We ran HSE06 on cubic F6TiZn (Fm-3m) and found that its calculated band-gap energy is 6.67 eV. We ran r2SCAN on Sc2Ni3Si4 (Cmce) and found that its calculated band-gap energy is 0.00 eV. When cubic Ba2CaO6Te (Fm-3m) is calculated with HSE06, the calculated band-gap energy is 5.22 eV. When orthorhombic AlCNSi (Pmc21) is calculated with HSE06, the calculated band-gap energy is 2.85 eV. When Si2Te (Cmcm) is calculated with HSE06 (remark: without spin-orbit coupling), the calculated band-gap energy is 0.00 eV. When Sc3AsTe3 (P21/m) is calculated with HSE06, the calculated band-gap energy is 0.00 eV. When Sr2YTaO6 (I4/m) is calculated with G0W0 with spin-orbit coupling, the calculated band-gap energy is 6.00 eV. When Sr2YTaO6 (P21/c) is measured, the optical gap is 4.7 eV (at room temperature, from the onset of optical absorption). We ran HSE06 with spin-orbit coupling on CuCdAlS3 (C2221) and found that its calculated band-gap energy is 2.41 eV. When cubic AlKO2 is calculated with DD-RSH-CAM, the calculated band-gap energy is 7.15 eV. When Co4ZnSi3 (R3) is calculated with r2SCAN, the calculated band-gap energy is 0.00 eV. When monoclinic ordered BeGeAs0.5P1.5 (C2) is calculated with HSE06, the calculated band-gap energy is 1.48 eV. We ran GW (G0W0@r²SCAN) on rhombohedral HfMgO3 (R3c) (start: r²SCAN) and found that its calculated band-gap energy is 7.75 eV.